Calculated properties

| compound | symmetry | case | measured | method | remark | result |
|---|---|---|---|---|---|---|
| LuOF | Fddd | ion: F, by: vacancy | - | the learned potential PET-MAD (on structures that it relaxed and DFT didn't) | - | activation energy for F vacancy hopping (machine-learned force field) 0.12 eV |
| SrNi2Si2 | I4/mmm | (001) face, spin-paired calculation | - | r2SCAN | - | WF 1.43 eV |
| surface of HO–Si(O)(O)–Si–CCH dimers at a strain of −0.5% | - | - | - | r2SCAN ΔSCF with a full core hole | - | Si 2p XPS shift of the left-hand atom 2.65 eV; 2p core-level shift (CLS) of the right-hand silicon atom 0.67 eV |
| Si: silicon with 1 B and 1 Sn added, and 3 Si removed, in charge state −1, structure 41ab1e | - | - | - | PBEsol | - | E − E_initial 0.05 eV |
| Cu3CdZnIn | R3m | - | - | r2SCAN | - | average volume per atom 14.8 Å³/atom |
| +2%-strained Rh/Ir(111) surface at 100 Pa and 100 °C | - | - | - | PBE | counted from water less hydrogen | energy of adsorbed oxygen 0.67 eV |
| boron-doped 4H-SiC with a doping concentration of 10^18 cm⁻³, grown at 2025 °C, an anion share of 1 and a hydrogen pressure of 10^−0.5 bar | - | - | - | r2SCAN | hydrogen from H2 or its compound with the anion, whichever gives it the lower chemical potential | log₁₀ of the hole density in cm⁻³ 17.41; thermal ionisation energy of the acceptor 0.165 eV; chemical potential excess over saturation -1.05 eV |
| B2 ZrPd | Pm-3m | - | - | r2SCAN+rVV10 | - | net magnetization 0.00 μB/atom |
| Cu7Hg2Ga7Cl32 | P1 | - | - | r2SCAN | - | net magnetization 0.00 μB/atom |
| TiNF | R-3m | (0001) face | - | HSE06, with the vacuum from r2SCAN+rVV10 | - | ionization potential from the HSE06 hybrid functional 7.90 eV; E_vac − EC (HSE06) 5.29 eV |
| Ba2Ru3ZnP4 | P42/mcm | - | - | r2SCAN+rVV10 | - | heat of formation -0.88 eV atom⁻¹ |
| TlAc2I2 | R-3m | - | - | vdW-DF3-opt2 | - | calculated VBM–CBM gap 0.00 eV |
| AcGaGe | P-6m2 | - | - | r2SCAN | - | net magnetization 0.00 μB/atom |
| CeNiGa | Pnma | - | - | r2SCAN | - | heat of formation -0.58 eV atom⁻¹ |
| Te2I | P4/nmm | compare: structure | Te2I (Pnma): volume 35.98 Å³/atom (diffraction) | PBEsol | - | volume V from the PBE functional revised for solids (PBEsol) 36.59 Å³/atom; PBEsol formation energy -0.005 eV atom⁻¹ |
| La3Mg3Ni2Au | P-62m | - | - | r2SCAN | - | average volume per atom 23.2 Å³/atom |
| SrSn3S4 | Cmc21 | - | - | HSE06 | - | calculated minimum direct band gap 1.53 eV |
| YbUO4 | R-3m | - | - | r2SCAN+rVV10 | - | net magnetization 0.00 μB/atom |
| BaPt | Pm-3m | - | - | r2SCAN | - | heat of formation -0.78 eV atom⁻¹ |
| HoRh3C | Pm-3m | - | - | r2SCAN | - | average volume per atom 14.2 Å³/atom |
| Ba2(O2)Cl2 | C2/m | - | - | vdW-DF-cx | - | calculated density 4.30 g/cm³; energy relative to competing phases 117 meV/atom |
| LaIrSi2 | Cmcm | - | - | r2SCAN | - | net magnetization 0.00 μB/atom |
| SrAl2S4 | I4/m | - | - | r2SCAN | - | net magnetization 0.00 μB/atom |
| cubic K3Sb | - | - | K3Sb (hexagonal DO18, P63/mmc): formation enthalpy -188 kJ/mol (298 K) | r2SCAN+rVV10 | - | heat of formation -0.55 eV atom⁻¹ |